{"compound": "CaCdF4", "space_group": "P4/mmm", "system": "(100)-plane biaxial strain: -1.6%", "method": "GW (G0W0@PBEsol)", "computed smallest direct gap [eV]": 7.229}
{"compound": "orthorhombic perovskite BaZrS3", "system": "(010) plane strained biaxially by +3%, remaining dimensions unchanged", "method": "PBE0@PBE", "computed smallest direct gap [eV]": 2.754, "measured": "unstrained BaZrS3 (distorted perovskite, Pnma): band gap = 1.85 eV (ceramic, optical measurement)"}